Simulation summary

intermetallic Hf$_2$FeAl (space group P4/mmm, tetragonal) by LDA → DOS within ~0.2 eV of E$_F$ 0.678 states/eV per atom, DOS spin polarization near E$_F$ 46.51 %, largest local spin magnetic moment μ$_{spin}$ 0.951 μ_B, MAE (positive for easy axis) -0.047 meV/atom, K$_u$ -0.463 MJ/m³, μ$_{orb}$ of the most magnetic element 0.049 μ_B
molybdenum niobium tungsten selenide MoNb$_2$WSe$_8$ (space group Pmm2, orthorhombic) by r2SCAN+D3(BJ)-ATM → volume per atom 21.5 A^3/atom
In$_6$AlAs$_5$Sb$_2$ (space group R3m, rhombohedral), on the lattice of In6AlP5Sb2 by HSE06 → computed bandgap 0.21 eV
calcium selenide CaSe$_2$ (space group C2/c, monoclinic) by r2SCAN-L → volume per atom 25.8 A^3/atom
MgV$_2$O$_2$F$_8$ (space group C2/m, monoclinic), -2% biaxial strain in the (001) plane by CAM-B3LYP → computed min. direct gap 8.859 eV
1T-TiSe2 (space group P-3m1), +1.5% uniaxial strain along [1-100] by HSE06+D3(BJ) → computed bandgap 0.00 eV [measured: unstrained TiSe2 (1T, normal state (1x1x1), P-3m1): band gap = 0.07 eV (300 K, earlier equilibrium experiments)]
rhombohedral CuB2GeO6 (space group R-3), on the lattice of CdB2GeO6 by PBEsol+DMFT → maximum PM-phase persistent d-shell moment 0.951 μ_B, largest instantaneous d-shell magnetic moment 0.977 μ_B
Ti2Co3NiAl10 (space group Amm2), -1.6% uniaxial strain along [010] by r2SCAN+rVV10 → DOS within ~0.4 eV of E$_F$ 0.401 states/eV per atom
strontium niobium titanium oxide Sr$_3$Nb$_2$TiO$_9$ (space group P$\bar{3}$m1, trigonal) by GAM → computed bandgap 0.00 eV
intermetallic PdAu$_5$Ag$_4$ (space group Cmmm, orthorhombic) by HSE06 → volume per atom 17.3 A^3/atom
potassium sodium phosphide K$_2$NaP (space group P6$_3$/mmc, hexagonal) by PBEsol → lowest ω$_{opt}$(Γ) (< 0 if imaginary) 70.37 1/cm
calcium gold antimonide CaAuSb (space group P6$_3$mc, hexagonal), +2.4% biaxial strain in the (10-10) plane, other dimensions held by LAK → DOS within ~0.2 eV of E$_F$ 0.037 states/eV per atom
magnesium tantalum nitride Mg$_2$TaN$_3$ (space group C2/c, monoclinic), +1.5% uniaxial strain along [010], other dimensions held by HSE06 → electron effective mass 0.58 m_0
intermetallic PtCuAl$_6$ (space group P$\bar{6}$m2, hexagonal) by LAK (remark: doubtful: it includes the strain energy of another functional's geometry) → heat of formation -0.21 eV atom⁻¹
Na$_2$PtC$_6$N$_6$ (space group P$\bar{3}$1m, trigonal), +1.5% biaxial strain in the (0001) plane by LDA → computed bandgap 5.70 eV
PbZn$_4$S$_3$Se$_2$ (space group Imm2, orthorhombic) by HSE06 → density ρ 5.047 g/cm3, avg. NN distance r$_{NN}$ 2.437 Å, lattice parameter along the a axis 3.979 Å, cell parameter along the b axis 4.024 Å, c lattice constant 29.71 Å, average distance from the Zn site to its 4 nearest neighbors 2.410 Å